Simulation summary

| Crystal | Space group | Case | Functional | Remark | Result | experimental value |
|---|---|---|---|---|---|---|
| Pt$_{3}$CuAl$_{2}$ | P4/mmm | - | BEEF-vdW | - | average DOS within approximately ±0.4 eV of the Fermi level 0.313 states/eV per atom | - |
| Fe$_{3}$Sn$_{7}$ | Im-3m | neutral interstitial C atom, supercell of 40 atoms, under tin-rich conditions | optB88-vdW | doubtful: it includes the strain energy of another functional's geometry | formation energy E$_{f}$ 2.8 eV | - |
| CsRbTlBi | - | (010) thin film, ca. 9 Å thick, in the ordered crystal's own setting, outermost Rb sites occupied by Na | HSE | - | electron affinity (EA) 1.9 eV | - |
| VPtSe₄ | - | substitutional P on the Se site (P_Se) (site 3 of 4) in a sheet, 12.5% P doping | HSE | - | computed maximum gap around the Fermi energy 0.788 eV; computed E$_{gap}$ (HOMO-LUMO) 0.788 eV; total magnetization of the cell 1 Bohr magnetons; largest local magnetic moment (spin contribution) 0.937 Bohr magnetons | - |
| Ta$_{4}$CN$_{3}$ | P-6m2 | (11-20) slab, 4.4 Å thick | HSE | - | average DOS within approximately ±0.2 eV of the Fermi level 0.719 states/eV per atom | - |
| CaPtH₄ | - | (001) surface slab, thickness ≈ 10 Å, indices referred to the ordered cell, Br substituted for the outermost H | LDA | - | E$_{vac}$ − E$_{F}$ 3.7 eV | - |
| InAlS$_{3}$ | Cmc2$_{1}$ | - | rVV10 | - | modulus of rigidity (Hill average) 16.55 GPa; Hill Young's modulus E$_{H}$ 43.57 GPa; Poisson's ratio (Voigt–Reuss–Hill average) 0.317 | - |
| SrCO3 | P21/m | - | SevenNet-l3i5 (machine-learned potential) | without LO-TO splitting | highest optical phonon frequency at Γ 1422 1/cm | SrCO3 (Pnma): highest zone-centre phonon = 1546 cm⁻¹ (298 K, Raman spectroscopy) |
| Ru$_{5}$Pt$_{3}$Al$_{8}$ | Pm-3m | - | v2-sregTM | - | refractive index at 193 nm 2.475; imaginary part of the refractive index at 193 nm 1.430 | - |
| Cr$_{2}$Pd$_{2}$C | R-3m | (10-11) slab, 9.6 Å thick | HSEsol | - | computed E$_{gap}$ 0.0 eV | - |
| Heusler Co2MnGa | Fm-3m | Pb substituting for Mn, 1 in 8 | r²SCAN | - | lattice constant a 5.752 Å; average distance from the dopant site to its 8 nearest neighbors 2.539 Å; per-atom volume change ΔV/V$_{0}$ 3.964 % | - |
| Mo$_{5}$Cr$_{4}$ | I4/mmm | - | SevenNet-l3i5 (machine-learned potential) | - | bulk modulus B 235 GPa | - |